compound	symmetry	case	method	remark	result	lab value
trigonal Ga6P5Sb	P3m1	-	DFT (PBEsol)	-	arithmetic mean of the Voigt and Reuss shear moduli 42.13 GPa; E_Hill 106.5 GPa; C11 131.9 GPa; C12 49.99 GPa; C13 37.92 GPa; C33 163.6 GPa	-
rocksaline MgMoN2	-	-	RS-DDH	-	computed VBM–CBM gap 1.20 eV	-
trigonal ordered Sn0.75Ge0.25S0.5Se1.5	P3m1	uniaxially strained by -1.2% along [1-100]	HSE06+D3(BJ)	-	computed VBM–CBM gap 0.58 eV	-
trigonal K3Ta2BiO9	P-3m1	(0001) plane strained biaxially by +2.25%	HISS	-	computed VBM–CBM gap 3.84 eV	-
tetragonal LaScSb	I4/mmm	-	r²SCAN-L	-	atomic volume 28.6 Å^3/atom	-
tetragonal SiS2	-	(110) plane strained biaxially by -1.6%	r2SCAN meta-GGA	-	lattice parameter along the a axis 5.541 Å; length of lattice vector c 8.555 Å; mass density 2.333 g/cm³; nearest-neighbor distance averaged over all atoms 2.131 Å; distance from sulfur to the closest atom in its first coordination shell 2.131 Å; longest S–X distance (X = first-shell neighbor) 2.134 Å	unstrained SiS2 (I-42d): a = 5.42, c = 8.718 Å (diffraction); unstrained SiS2 (orthorhombic, Ibam): density = 2.04 g/cm³
tetragonal RbLi2F3	I4/mmm	-	HSE06 hybrid DFT	-	computed VBM–CBM gap 9.48 eV	-
trigonal AsSeCl	P3m1	-	r²SCAN+D3(BJ)	without LO-TO splitting	ω_max(Γ) 281 cm-1	-
RuAl5	P4/mmm	-	DFT-LDA	-	average DOS within approximately ±0.2 eV of the Fermi level 0.308 states/eV per atom	-
orthorhombic TcPd2PtO6	Cmmm	-	vdW-DF2	-	average DOS within approximately ±0.2 eV of the Fermi level 0.702 states/eV per atom	-
orthorhombic ordered YRh2Al1.5Ga0.5	Amm2	-	rSCAN	doubtful: it includes the strain energy of another functional's geometry	heat of formation -0.94 eV/atom	-
ErPtBi	F-43m	+2% biaxial strain in the (001) plane, other dimensions held	HSE06 hybrid DFT	-	magnetization M 1.00 μ_B/atom	-
cubic Sc2IrZn	Fm-3m	-	r2SCAN meta-GGA	-	heat of formation -0.80 eV/atom	-
trigonal Si3Ge2Sn	P3m1	uniaxially strained by -2.4% along [0001]	SCAN+rVV10	doubtful: the gap is so narrow that the bands may be crossed or inverted	computed VBM–CBM gap 0.08 eV	-
trigonal SnSi5C6	P31m	-	r2SCAN meta-GGA	without LO-TO splitting	ω_max(Γ) 875 cm-1	-
Rh3Ni2	C2/m	-	PET-OMat-S (machine-learned potential)	-	B0 220 GPa	-
tetragonal PtSe	P4_2/mmc	-	DFT (PBEsol)	-	C33 268.3 GPa; C44 17.74 GPa; maximum phonon frequency at Γ (simulation cell) 284.3 cm-1; polycrystalline Poisson's ratio ν (Hill average) 0.410; polycrystalline longitudinal sound velocity 3.760 km/s; polycrystalline shear wave velocity 1.470 km/s	-
Sc6Ga2N	Fm-3m	+1% biaxial strain in the (001) plane	DFT (PBEsol)	-	ab-plane electron-phonon resistivity at 300 K 53.47 μΩ cm; phonon-limited resistivity along the c axis at 300 K 53.58 μΩ cm; EPC constant λ 0.290; mean free path of electrons at 300 K 4.547 nm	-
Pt2Mo-type MoNi2	Immm	-3% biaxial strain in the (001) plane	r2SCAN meta-GGA	-	min. optical phonon freq. at Γ (imag. as negative) 172.7 cm-1	-
monoclinic ordered Ge0.5Sn0.5S1.5Se0.5	Pm	-	HSE06+D3(BJ)	-	atomic volume 20.9 Å^3/atom	-
Ga2SiTe	I-42d	+1% uniaxial strain along [001]	DFT (PBEsol)	-	min. optical phonon freq. at Γ (imag. as negative) 57.80 cm-1	-
VTl2F4	I4/mmm	-	DFT-LDA	doubtful: it includes the strain energy of another functional's geometry	heat of formation -2.14 eV/atom	-
tetragonal TaW3	P4/mmm	-	AM05	-	atomic volume 16.1 Å^3/atom	-
rhombohedral Al7P2As3Sb2	R3m	-	DFT (PBEsol)	-	computed VBM–CBM gap 0.32 eV	-